First-principles data

* CuTeBiSe (R3m): DFT (PBEsol) volume 30.0 Å³/atom
* Sr6Pt2Au (P-31m), -2.4% biaxial strain in the (0001) plane: PET-MAD-S 1.6 (machine-learned potential) volume 38.1 Å³/atom
* Rb2TeBr2Cl2I2 (C2/m): DFT (PBEsol) volume 35.7 Å³/atom
* Zr2CrWN4 (C2/m): SevenNet-l3i5 (machine-learned potential) volume 10.8 Å³/atom
* AlGaN2 (P3m1), +1.2% uniaxial strain along [11-20]: hybrid DFT (HSE06) volume 10.9 Å³/atom
* calcium tetraborate (CaB₄O₇) (Cmcm): SevenNet-0 (machine-learned potential) volume 8.5 Å³/atom
* Sn₃SiO₈ (I4̄2m): MACE-MPA-0 (machine-learned potential) volume 11.0 Å³/atom
* Ga₇P₂As₃Sb₂ (R3m): DFT (PBEsol) volume 23.5 Å³/atom
* RbCaSbBr₆ (P312): DFT (r2SCAN) volume 39.4 Å³/atom
* TaNbSe (Imma): r2SCAN+D3(BJ) volume 18.7 Å³/atom
* RbIn₂GaI₄ (P2/m): DFT (r2SCAN) volume 43.1 Å³/atom
* octasulfur monoxide (S₈O) (Pca2₁), at 6 GPa: rev-vdW-DF2 volume 18.1 Å³/atom; vs experimental value: S8O (Pca21) at ambient pressure: volume = 23.66 Å³/atom (diffraction)